First-principles data

1. V4CaNa2O12 (space group P4/nbm): DFT-r2SCAN dNN(V–O) 1.65 Å, dNN(Na–O) 2.37 Å, dNN(Ca–O) 2.44 Å
2. PdTi3S6 (space group P-31c): DFT-r2SCAN plasma energy 1.78 eV, vF,rms 2.77 ×10⁵ m/s, ρ0λ product 45.2 ×10⁻¹⁶ Ω m², plasma frequency along the direction where it is lowest 1.61 eV, largest principal value of ωp 2.09 eV, ρλ product along the best axis 34.3 ×10⁻¹⁶ Ω m²
3. YSc15Zr4 (space group P4/mmm): DFT-r2SCAN cell volume per atom 24.9 Å3/atom
4. Pt2PdNiO6 (space group Cmmm): r2SCAN+U ΔE to next VB (same spin) 0.83 eV
5. Ru6Hf5Mg (space group Immm): DFT-r2SCAN calculated energy gap 0.00 eV
6. AlInBa2Te5 (space group Cmc21): r2SCAN+rVV10 shifted to the HSE06 gap static refractive index n(0) 2.80, electronic contribution to the dielectric constant 7.87, index of refraction at 589 nm 3.11, zero-frequency electronic birefringence Δn(0) 0.128, birefringence at 589 nm 0.400, direct optical absorption onset E_onset at 1 μm⁻¹ 1.57 eV
7. GaRhFe2 (space group F-43m): DFT-r2SCAN avg. Bader vol. (Fe) 11.2 Å³, avg. Bader vol. (Rh) 16.7 Å³, avg. Bader vol. (Ga) 11.9 Å³
8. BiInMg6 (space group P4/mmm): DFT-r2SCAN formation energy from the elements -0.12 eV atom⁻¹
9. orthorhombic CoLa2O4: DFT-r2SCAN antiferromagnetic-to-paramagnetic transition temperature 173 K, TMF 326 K, TCW -247 K; vs expt.: Néel temperature 275 K (on a single crystal)
10. Sn2PtRhSr (space group P4/nmm): DFT-r2SCAN N_4d(EF) of Sr in states/(eV·Sr atom) 0.39, N_4d(EF) of Rh in states/(eV·Rh atom) 0.34, N_5d(EF) of Pt in states/(eV·Pt atom) 0.23, N_5s(EF) of Sn in states/(eV·Sn atom) 0.038, N_5p(EF) of Sn in states/(eV·Sn atom) 0.39
11. SnTaFe2 (space group Fm-3m): DFT-r2SCAN dip position in the reflection spectrum 510 nm, R at the reflectance dip 45 %
12. Cu5ScY4 (space group P4/mmm): DFT-r2SCAN density of states at the Fermi level 0.55 per eV per atom